Calculated properties

| formula | symmetry | system | experiment | method | remark | result |
|---|---|---|---|---|---|---|
| GeTe | Fm-3m, #225 | on the lattice of MnTe | unstrained GeTe (R3m): Poisson's ratio = 0.27 (resonant ultrasound spectroscopy at room temperature) | r²SCAN | - | Voigt-Reuss-Hill Poisson ratio ν_VRH 0.190 |
| MnCrSeTe | P3m1, #156 | - | - | DFT-LDA | doubtful: the run may have ended in a false, metastable or unconverged electronic or spin state | N(E) within ~0.2 eV of E_F 1.127 states/eV per atom; average band velocity magnitude at E_F 1.955 10⁵ m/s |
| Pt3Sb2Se2 | I213, #199 | - | - | MACE-MPA-0 (machine-learned potential) | - | atomic volume 21.8 A^3/atom |
| WSrBa2O6 | R-3, #148 | +1% uniaxial strain along [0001] | - | HSE | - | computed lowest direct bandgap 4.447 eV |
| TiMg2O4 | P-3m1, #164 | on the lattice of Mg2SiO4 | - | GGA-PBEsol | - | wavenumber of the lowest-lying optical phonon at the Brillouin zone centre (negative if imaginary) 95.54 1/cm |
| SnMnH3 | Cmcm, #63 | - | - | DFT-LDA | doubtful: it relaxed to a cell whose proportions differ from the given one's by over 8% | N(E) within ~0.2 eV of E_F 0.263 states/eV per atom |
| B4 MgO | - | +3% biaxial strain in the (11-20) plane | - | MACE-MPA-0 (machine-learned potential) | - | total energy per atom referenced to zero strain 12.30 meV per atom; average in-plane stress (tensile positive) 5.426 GPa |
| ordered K2Zn0.5Hg0.5Cl4 | Pm, #6 | - | - | vdW-DF-cx | - | computed lowest direct bandgap 3.130 eV |